DFT results

Calculations on SnHfSi₂S₈ in Pmmm, No. 47 with SevenNet-0 (machine-learned potential) yield a mean atomic volume of 21 Å³ per atom.
With MACE-MPA-0 (machine-learned potential), we obtain for GaAlP2 in P-4m2 a mean atomic volume of 21 Å³ per atom.
Calculations on zinc-blende AlP in F-43m, No. 216 with CHGNet 0.3.0 (machine-learned potential) yield a mean atomic volume of 21 Å³ per atom.
Calculations on CuAu-ordered Ga2PAs in P-4m2 with DFT (LDA) yield a mean atomic volume of 21 Å³ per atom.
With SevenNet-l3i5 (machine-learned potential), we obtain for CsPbICl₂ in P4/mmm, No. 123 a mean atomic volume of 42 Å³ per atom.
Calculations on SnCdS₂ in P4/mmm, No. 123 with DFT (LDA) yield a mean atomic volume of 21 Å³ per atom.
Calculations on Cs2MnI6O18 in R-3 with PBE+U yield a mean atomic volume of 18 Å³ per atom.
Calculations on ScBN2 in Pna21 (at 5 GPa) with DFT-PBE yield a mean atomic volume of 9 Å³ per atom.
With DFT-PBE, we obtain for VMo₄Si₃ in I4/mcm, No. 140 a mean atomic volume of 14 Å³ per atom.
Calculations on cubic perovskite SrNbO₃ in Pm-3m, No. 221 (+2% uniaxial strain along [001]) with DFT-PBE yield a mean atomic volume of 14 Å³ per atom. Measurements on unstrained SrNbO3 (Pnma) find a volume of 13.07 Å³/atom (diffraction).
With PET-OMat-S (machine-learned potential), we obtain for PdNi₃GeSi₃ in Pm, No. 6 (-2.25% biaxial strain in the (100) plane) a mean atomic volume of 13 Å³ per atom.
Calculations on BiSbTe₃ in Cc, No. 9 (at 0.5 GPa) with SevenNet-0 (machine-learned potential) yield a mean atomic volume of 35 Å³ per atom.